First-principles data

ZnPbMgSe₃ (P6₃mc, hexagonal), at 6 GPa | HSE06 | volume 26 Å³ per atom
Sn₅RuSc (P4/mmm, tetragonal) | r2SCAN | volume 23 Å³ per atom
Al₂Cu₂IrMo (Fmm2, orthorhombic) | HSE06 | volume 14 Å³ per atom
Sc₅BSn₃ (P6₃/mcm, hexagonal) | SevenNet-0 (machine-learned potential) | volume 21 Å³ per atom
K₃NaAg₂SbBi (P1, triclinic) | PBEsol | volume 32 Å³ per atom
Fe₂LaGe (P6₃/mmc, hexagonal) | PET-OMat-S (machine-learned potential) | volume 19 Å³ per atom
Al₄Cu₃CoTa₄ (Amm2, orthorhombic), at 10 GPa | EAM (force field) | volume 14 Å³ per atom
cesium tellurate (I4/mmm, tetragonal) | r2SCAN | volume 18 Å³ per atom
BiCaK (P4/nmm, tetragonal) | WC | volume 40 Å³ per atom
LaYCu2Ni2 (P-3m1) | PBEsol | volume 18 Å³ per atom
MoNb₆ (C2/m, monoclinic) | GFN1-xTB (tight binding) | volume 19 Å³ per atom
Mo₃S₄Se₂ (Cm, monoclinic) | HSE06+D3 | volume 18 Å³ per atom
C₁₆H₄Cl₄N₄ (P1̄, triclinic), -0.5% isotropic strain within the (001) plane | HSE06+D3(BJ) | volume 13 Å³ per atom [experimental value: unstrained C16H4Cl4N4 (P-1): volume 12.89 Å³/atom (296 K, diffraction)]
KNbO3 (Pm-3m), at 16 GPa | AFQMC | volume 12 Å³ per atom [experimental value: KNbO3 (P4mm) at ambient pressure: volume 12.98 Å³/atom (diffraction)]
CoY₃C₄ (C2/m, monoclinic) | r2SCAN | volume 14 Å³ per atom
AuCo₇ (Fm3̄m, cubic) | r2SCAN | volume 12 Å³ per atom
manganese(II) titanate (Pnma, orthorhombic) | PET-OMat-S (machine-learned potential) (remark: not the ground state) | volume 11 Å³ per atom [experimental value: MnTiO3 (R-3): volume 10.89 Å³/atom (diffraction)]
MnSr₂CdO₅ (Immm, orthorhombic) | r2SCAN (remark: not the ground state) | volume 14 Å³ per atom
TiGeSe (P4/nmm) | BEEF-vdW | volume 17 Å³ per atom
CuAg (R3̄m, rhombohedral), +0.75% [0001] uniaxial strain | vdW-DF-cx | volume 14 Å³ per atom
Cu₂Pd₃ (R3̄m, rhombohedral) | PBEsol | volume 13 Å³ per atom
HgAgPS₄ (I4̄, tetragonal) | PBEsol | volume 24 Å³ per atom
Cu₃AgRu₂ (Amm2, orthorhombic) | HSE06 | volume 14 Å³ per atom
Hg3Zn3S4Se2 (P3m1), +1.5% uniaxial strain along [11-20] | PET-OMat-S+D3(BJ) (machine-learned potential) | volume 24 Å³ per atom